Simulation summary

NaAgF2 (space group R-3m) was studied in HISS+SOC, where its calculated lowest direct band-gap energy E_dir equals 5.940 eV. Pb4CdSTe4 (space group R-3m) was studied in PBEsol, where its electron effective mass m* equals 0.17 m_e. Within LDA, V_Te[0] (site 2 of 5) in Hg6SeTe5 (space group Pm) (vs. pure elements, 24 atoms/cell) is found to have a defect formation energy of 2.5 eV. Within LDA, a (010)-oriented surface of HfTiMo2N4 (space group C2/m) (5.8 Å slab) is found to have a density of electronic states g(E) within roughly 0.2 eV on either side of the Fermi level of 0.432 states/eV per atom. Within PBEsol, a sheet of W2MoS4Te2 (remark: doubtful) is found to have an E_vac − E_VBM of 4.8 eV. A (11-20)-oriented surface of Sc3HfC2S2 (space group P3m1) (8.5 Å slab) was studied in r²SCAN+D3(BJ)+SOC, where its work function φ equals 3.3 eV. N_i[0] in HfNb2WN4 (space group P-6m2) (vs. pure elements, 32 atoms/cell) was studied in r2SCAN, where its defect formation energy equals 2.8 eV. A (10-10)-oriented surface of Mg4Au3As (space group R-3m) (6.7 Å slab) was studied in PBEsol, where its work function φ equals 4.0 eV. Within HSE06, V_N[0] (site 3 of 4) in ordered Sc0.5Al0.5N (space group P2/m) (vs. pure elements, 24 atoms/cell) (remark: doubtful: it includes the strain energy of another functional's geometry) is found to have a defect formation energy of 4.1 eV. Within MGGAC, a (010)-oriented surface of ordered BaSn0.5Ge0.5 (space group Amm2) (5.2 Å slab) is found to have an E_vac − E_VBM of 1.8 eV. Measurements on undoped KThCuS3 (Cmcm) find an optical gap of 2.95 eV (at an unstated temperature, by optical spectroscopy). V_S[0] (6-fold site) in KThCuS3 (space group Cmcm) (cell size N_atoms = 36) was studied in HSEsol, where its calculated largest spacing between adjacent energy levels near the Fermi level equals 1.592 eV and its calculated highest occupied to lowest unoccupied eigenvalue gap equals 0.924 eV. Within HSE06, a (100)-oriented surface of LiBa2AlS4 (space group P21/m) (13.7 Å slab) is found to have a calculated electronic band gap of 2.9 eV. When GaSb (F-43m) is measured, the ionisation energy is 4.91 eV. Within r²SCAN+SOC, the (11-20) surface of GaSb (space group R-3m) (8.7 Å film) is found to have an E_vac − E_VBM of 4.7 eV. A neutral O interstitial in TlCuBiCl6 (space group C2) (27-atom cell) was studied in HSE06 (remark: doubtful), where its calculated largest spacing between adjacent energy levels near the Fermi level equals 2.210 eV. Ta_Zr[0] in ZrTa2C3 (space group C2/c) (cell size N_atoms = 36) was studied in r2SCAN, where its density of electronic states g(E) within roughly 0.4 eV on either side of the Fermi level equals 0.279 states/eV per atom. Within HSE06, Ta_Nb (12-fold site) in Nb2B3 (space group C2/c) (site fraction 1/20) is found to have a density of electronic states g(E) within roughly 0.4 eV on either side of the Fermi level of 0.241 states/eV per atom.